Task: estimate the PBEsol result for HfTiSi [I4/mmm].
Answer: bulk modulus 145 GPa

Q: What does HSE03 give for AgAlSe2 [R-3m]?
A: The calculated smallest direct gap is 2.057 eV.
In experiments on AgAlSe2 (chalcopyrite, I-42d), the band gap is 2.55 eV.

Task: estimate the PBE0 result for CoBr3 [C2/m] (using the RhBr3 cell parameters).
Answer: calculated band gap 3.14 eV

Q: What does MACE-MPA-0 (machine-learned potential) give for Nb4TaC2N3 [P-6m2]?
A: The volume is 11.2 Å³/atom.

Q: What does HSE06 give for Ti5SnIn2O2 [I4/mmm]?
A: The density of states within about 0.4 eV of the Fermi level is 0.563 states/eV per atom and the highest zone-centre vibration of the computed cell is 548.5 cm⁻¹.

Task: estimate the WC result for CoNi2Ga [P4/mmm] (uniaxial strain ε = -3% along [001]).
Answer: density of states within about 0.2 eV of the Fermi level 1.234 states/eV per atom, mean Fermi velocity 1.828 10⁵ m/s, spin polarisation near the Fermi level -75.17 % and largest spin moment on one atom 1.371 μB

Q: What does r²SCAN+rVV10 give for rock-salt PbS (uniaxial strain ε = -1.5% along [110])?
A: The density is 7.619 g/cm³, the mean distance to the nearest neighbour is 2.962 Å, the shortest distance from S to its first shell of neighbours is 2.962 Å, the longest distance from S to its first shell of neighbours is 2.972 Å and the mean transverse strain is 0.487 %.
When unstrained PbS (galena, Fm-3m) is measured, the density is 7.4 g/cm³.

Q: What does MACE-MPA-0 (machine-learned potential) give for ScGaAu2O6 [P2/m]?
A: The shear modulus (Hill average) is 45.63 GPa, the Young's modulus (Hill average) is 121.2 GPa, the highest zone-centre vibration of the computed cell is 687.8 cm⁻¹, the energy of mixing from ScAuO3 and GaAuO3 in the Cmmm structure is 16.16 meV/atom, the Poisson's ratio (Hill average) is 0.328 and the longitudinal speed of sound in a polycrystal is 4.782 km/s.

Q: What does PBEsol give for FrCs4HBr4 [I4/m]?
A: The electron effective mass is 0.61 m_e.

Q: What does PBEsol+DMFT give for ReB2-type RuB2 [P63/mmc]?
A: The largest lasting moment of a d shell in the paramagnet is 0.093 μB, the largest instantaneous moment of a d shell is 1.526 μB and the mass enhancement of the quasiparticles is 1.103.

Q: What does r²SCAN give for KNa2ZnH5 [Immm] ((001) biaxial strain, ε = -1%)?
A: The longest distance from K to its first shell of neighbours is 2.861 Å and the strain normal to the (001) plane is 0.465 %.

Q: What does PET-OMat-S (machine-learned potential) give for Ti2MnB6 [R-3m] (remark: without LO-TO splitting)?
A: The highest zone-center phonon is 926 cm-1.

Task: estimate the HSE06 result for ZrZn3 [Pm-3m].
Answer: calculated band gap 0.00 eV

Task: estimate the TPSS result for TiNbSi2As2 [P4mm].
Answer: volume 15.9 Å³/atom

Task: estimate the PBEsol result for Y2AuCuGe2 [P3m1].
Answer: elastic constant C33 124.6 GPa, elastic constant C44 70.14 GPa, Drude plasma energy (mean over directions) 1.635 eV, Drude plasma energy (in the basal plane) 1.861 eV, resistivity times mean free path, ρλ (mean over directions) 83.83 10⁻¹⁶ Ω m² and resistivity times mean free path, ρλ (in the basal plane) 67.61 10⁻¹⁶ Ω m²

Task: estimate the PET-OMat-S (machine-learned potential) result for HfTiN [P3m1].
Answer: formation energy -1.27 eV/atom

Task: estimate the HSE06 result for InGa2AlP2N2 [Pmm2].
Answer: density of states within about 0.4 eV of the Fermi level 0.051 states/eV per atom

Q: What does SevenNet-l3i5 (machine-learned potential) give for InAl4Sb4P [Cm]?
A: The shear modulus (Hill average) is 20.06 GPa, the Young's modulus (Hill average) is 52.95 GPa, the highest zone-centre vibration of the computed cell is 349.5 cm⁻¹, the energy of mixing from InAl4Sb5 and InAl4P5 in the Cm structure is 25.48 meV/atom, the Poisson's ratio (Hill average) is 0.319 and the Vickers hardness (empirical estimate) is 3.030 GPa.

Q: What does r²SCAN give for InCl [Cmcm] ((001) biaxial strain, ε = +0.75%)?
A: The volume is 29.7 Å³/atom.
Measurements on unstrained InCl (P213) find a volume of 29.56 Å³/atom (diffraction).

Task: estimate the PET-OMat-S (machine-learned potential) result for Hg3SSeTe [P3m1].
Answer: shear modulus (Hill average) 13.05 GPa, Young's modulus (Hill average) 35.27 GPa, elastic constant C11 61.32 GPa, elastic constant C12 29.08 GPa, elastic constant C13 26.58 GPa and elastic constant C33 69.40 GPa

Q: What does r²SCAN give for ScPtPdZn [I-4m2]?
A: The density of states within about 0.2 eV of the Fermi level is 0.344 states/eV per atom, the mean Fermi velocity is 6.255 10⁵ m/s, the Drude plasma energy (mean over directions) is 5.090 eV, the Drude plasma energy (in the basal plane) is 3.437 eV, the Drude plasma energy (along c) is 7.355 eV and the resistivity times mean free path, ρλ (mean over directions) is 13.67 10⁻¹⁶ Ω m².

Q: What does MACE-MPA-0 (machine-learned potential) give for Y2BC3 [Imm2]?
A: The formation energy is 0.06 eV/atom.

Q: What does LDA give for In4Al3N2Sb5 [R3m]?
A: The density of states within about 0.4 eV of the Fermi level is 0.225 states/eV per atom.

Q: What does r²SCAN give for Ti2W [I4/mmm]?
A: The density is 9.339 g/cm³, the mean distance to the nearest neighbour is 2.707 Å, the lattice constant a is 3.223 Å, the lattice constant c is 9.570 Å and the mean distance from the Ti site to its 14 nearest neighbours is 2.982 Å.